Sr15MgSc32O64 in Fmm2 / r²SCAN / volume per atom: 12.5 Å3/atom
bismuth antimonate (BiSbO4) in Pnna / r2SCAN+rVV10 / volume per atom: 13.3 Å3/atom [measured: BiSbO4 (C2/c): volume 12.86 Å³/atom (293 K, diffraction)]
CaAg2SiS4 in I222 / HSE / volume per atom: 21.5 Å3/atom
ZrNiSb in F-43m / r²SCAN / volume per atom: 19.0 Å3/atom
ScGaN2 in Pna2_1 / r²SCAN / volume per atom: 12.8 Å3/atom
AcIr2Zn4 in P4_2/mnm / r²SCAN / volume per atom: 17.7 Å3/atom
AsTeS2 in P1 / vdW-DF-cx / volume per atom: 27.1 Å3/atom
melilite-type Ba2CdGe2O7 / r2SCAN+rVV10 / volume per atom: 17.1 Å3/atom
PbCd15Se16 in Im-3m / B3LYP / volume per atom: 24.7 Å3/atom
CaSn2O5 in Cmcm / HSE / volume per atom: 14.2 Å3/atom
Ti3W2MoB4 in Amm2 / r²SCAN / volume per atom: 11.4 Å3/atom
La4Bi2O in I4mm, no spin / r2SCAN+rVV10 / volume per atom: 29.6 Å3/atom